First-principles data

| Crystal | Symmetry | System | Theory | Remark | Result | experiment |
|---|---|---|---|---|---|---|
| TiIrCuAl | F$\bar{4}$3m, no. 216 | - | MACE-MPA-0 (machine-learned potential) | - | lowest Γ-point phonon frequency excluding acoustic modes (imaginary reported as negative) 100.4 cm⁻¹ | - |
| cuprite cuprous oxide | - | (111) biaxial strain, ε = -1.5% | HSE06 | - | calculated smallest valence-to-conduction band gap at the same k-point 1.993 eV | unstrained Cu2O (Pn-3m): band gap 2.1 eV (direct) |
| In$_4$Al$_2$As$_3$Sb$_3$ | P3m1, no. 156 | - | r2SCAN | - | average volume per atom 29.8 Å3/atom | - |
| CaAg2As2 | P-3m1 | - | MACE-MPA-0 (machine-learned potential) | doubtful: it relaxed to a cell whose proportions differ from the given one's by over 8% | G$_{VRH}$ 16.20 GPa; isotropic Young's modulus in the Voigt–Reuss–Hill (VRH) scheme 43.45 GPa; elastic modulus C$_{11}$ 69.22 GPa; elastic modulus C$_{12}$ 36.10 GPa; elastic modulus C$_{13}$ 33.52 GPa; elastic modulus C$_{33}$ 66.14 GPa | - |
| Hf$_2$IrAg | P4/mmm, no. 123 | - | r²SCAN+D3(BJ)+SOC | - | N(E) within ~0.2 eV of E$_F$ 0.649 states/eV per atom; mean Fermi velocity ⟨v$_F$⟩ 3.874 10⁵ m/s | - |
| B$_4$PAs$_2$Sb | R3m, no. 160 | - | SevenNet-l3i5 (machine-learned potential) | - | bulk modulus B$_0$ 128 GPa | - |
| ZrAuAl | P6$_3$/mmc, no. 194 | - | LAK | doubtful: it includes the strain energy of another functional's geometry | E$_{form}$ -0.58 eV/atom | - |
| Al$_2$PAs | P3m1, no. 156 | +1.5% axial strain in the [0001] direction | PBEsol | - | lowest Γ-point phonon frequency excluding acoustic modes (imaginary reported as negative) 85.49 cm⁻¹; mean clamped-ion dielectric constant 8.960; mean long-wavelength refractive index 2.993 | - |
| Cd$_2$Zn$_2$S$_3$Se | Amm2, no. 38 | - | r2SCAN | - | mean clamped-ion dielectric constant 5.756; mean long-wavelength refractive index 2.399 | - |
| SnSi4C5 | I-4m2 | - | GFN1-xTB (tight binding) | - | bulk modulus B$_0$ 196 GPa | - |
| Sn2OFBr | Cmme | +1.8% shear strain between [010] and [001] | r2SCAN | - | E$_{strain}$ -1.406 meV atom⁻¹; τ -0.141 GPa | - |
| AlAsO$_4$ (aluminum arsenate) | I4$_1$md, no. 109 | - | r2SCAN | - | average volume per atom 9.0 Å3/atom | AlAsO4 (P3121): volume 13.68 Å³/atom (diffraction) |